DFT results

Within LDA, 1T-NbSe2 (remark: without LO-TO splitting) is found to have a maximum zone-center phonon frequency (no LO-TO splitting) of 314 cm⁻¹.

15R-ZnS (R3m, #160) (-0.8% biaxial strain in the (0001) plane) was studied in PBEsol (remark: without LO-TO splitting), where its maximum zone-center phonon frequency (no LO-TO splitting) equals 342 cm⁻¹. Experimentally, unstrained ZnS (F-43m) has a highest zone-centre phonon of 277.5 cm⁻¹ (16 K, Raman scattering).

Within HSE06, LaAlSeS (Pm, #6) (-1.6% biaxial strain in the (001) plane) (remark: without LO-TO splitting) is found to have a maximum zone-center phonon frequency (no LO-TO splitting) of 333 cm⁻¹.

MgPt6Cu (Fm-3m, #225) was studied in PBEsol (remark: without LO-TO splitting), where its maximum zone-center phonon frequency (no LO-TO splitting) equals 298 cm⁻¹.

K2GeClBr3 (Immm) (on the lattice of Rb2GeClBr3) was studied in MACE-MPA-0 (machine-learned potential) (remark: without LO-TO splitting), where its maximum zone-center phonon frequency (no LO-TO splitting) equals 118 cm⁻¹.

Ga4NP2As (I-42m) (+5.4% shear strain between [110] and [001]) was studied in GFN1-xTB (tight binding) (remark: without LO-TO splitting), where its maximum zone-center phonon frequency (no LO-TO splitting) equals 375 cm⁻¹.

Mo2Ru (P-3m1, #164) was studied in r2SCAN (remark: without LO-TO splitting), where its maximum zone-center phonon frequency (no LO-TO splitting) equals 230 cm⁻¹.

Ca5TeSe4 (Immm) was studied in PBEsol (remark: without LO-TO splitting), where its maximum zone-center phonon frequency (no LO-TO splitting) equals 239 cm⁻¹.

Within PBEsol, CaLaGa4 (Imm2, #44) (remark: without LO-TO splitting) is found to have a maximum zone-center phonon frequency (no LO-TO splitting) of 207 cm⁻¹.

Within PET-MAD-S 1.6 (machine-learned potential), CaCuO2 (P4/mmm, #123) (+1.5% uniaxial strain along [110], other dimensions held) (remark: without LO-TO splitting) is found to have a maximum zone-center phonon frequency (no LO-TO splitting) of 567 cm⁻¹. Measurements on CaCuO2 (infinite-layer, P4/mmm) find a highest zone-centre phonon of 573 cm⁻¹ (film, 300 K, infrared reflectivity).

MoIr2Al (P4/mmm, #123) was studied in MACE-MPA-0 (machine-learned potential) (remark: without LO-TO splitting), where its maximum zone-center phonon frequency (no LO-TO splitting) equals 313 cm⁻¹.

Within CHGNet 0.3.0 (machine-learned potential), LaNiO4 (P-1, #2) (remark: without LO-TO splitting) is found to have a maximum zone-center phonon frequency (no LO-TO splitting) of 937 cm⁻¹.